At the MACE-MPA-0 (machine-learned potential) level, 24R-SiC (space group R3m) (+2.4% (0001) biaxial strain) shows an energy relative to the unstrained cell of 20.99 meV/atom and a mean in-plane stress, positive in tension of 12.73 GPa. According to DFT (PBEsol), rhombohedral NiAg (space group R-3m) ((11-20) in-plane biaxial strain of +3%, no out-of-plane cell relaxation) has a density of states at the Fermi level of 1.099 states/eV per atom and a mean Fermi velocity of 3.164 10⁵ m/s. According to PET-MAD-S 1.6 (machine-learned potential), cubic perovskite AgTaO3 has a volume of 12 Å³ per atom. Experiment gives AgTaO3 (R3c) a volume of 12.10 Å³/atom (diffraction). At the r2SCAN meta-GGA level, Cr3Se4 (space group C2/m) (on the lattice of Ni3Se4) shows a net moment of 1.1 μB per atom. At the MACE-MPA-0 (machine-learned potential) level, cubic AgTe (space group F-43m) shows an energy of formation of 0.0 eV per atom. According to DFT (PBE), tetragonal Rb3NbO8 (space group I-42m) (keeping the K3NbO8 lattice) has a mean distance to the nearest neighbour of 1.858 Å and a mean distance from the Rb site to its first shell of neighbours of 2.789 Å. At the SevenNet-l3i5 (machine-learned potential) level, orthorhombic InLi3Se2 (space group Cmme) shows a lowest optical phonon at the zone centre (negative if imaginary) of -63.63 cm⁻¹. At the GLLB-SC level, trigonal ordered Ge0.25Si0.75 (space group P3m1) (-2.4% (0001) biaxial strain) shows a hole mass (harmonic mean over directions) of 0.239 m_e.